First-principles data

LaRhPtSi2 in #129
functional: HSE06
average volume per atom: 17.7 Å3/atom

Hf2VS6 in R-3, at 2 GPa
functional: rMGGAC
theoretical band gap: 0.00 eV

MoZn6 in #225
functional: PET-OMat-S (machine-learned potential)
Hill shear modulus: 53.48 GPa
E_Hill: 133.9 GPa
elastic stiffness coefficient c11: 140.5 GPa
elastic stiffness coefficient c12: 64.37 GPa
elastic stiffness coefficient c44: 67.15 GPa
Poisson's ratio from the Hill-averaged bulk and shear moduli: 0.251

Sc5Rh4Cu in #123
functional: r²SCAN
D(E) averaged from about 0.2 eV below to about 0.2 eV above EF: 0.403 states/eV per atom

VTaS4 in #30
functional: r²SCAN
theoretical band gap: 0.00 eV

Ba4Sn in #87
functional: TM
average volume per atom: 50.9 Å3/atom

CuInTe2 in #6
functional: r²SCAN+D3(BJ)
hole eff. mass (directional harmonic avg.): 0.289 m_0
measured: CuInTe2 (chalcopyrite, I-42d): hole mass = 0.158 m_e (split-off, optical)

ScNi2Si3 in #139
functional: WC
D(E) averaged from about 0.4 eV below to about 0.4 eV above EF: 0.478 states/eV per atom

ZnTe in P6422
functional: bond-order (force field)
remark: doubtful: it relaxed to a cell whose proportions differ from the given one's by over 8%
average volume per atom: 24.6 Å3/atom
measured: ZnTe (F-43m): volume = 28.22 Å³/atom (diffraction)

Ge3Cl8 in F-43c, at 2 GPa
functional: evGW0@r²SCAN
theoretical band gap: 6.58 eV

NpPd5Al2 in #139
functional: PBEsol
remark: not the ground state
D(E) averaged from about 0.2 eV below to about 0.2 eV above EF: 1.125 states/eV per atom
spin polarisation in the vicinity of the Fermi level: 79.78 %
largest on-site spin moment: 3.307 μ_B

Cs2SrTe2O8 in R-3m, on the lattice of Cs2SrSe2O8
functional: MS0
theoretical band gap: 3.39 eV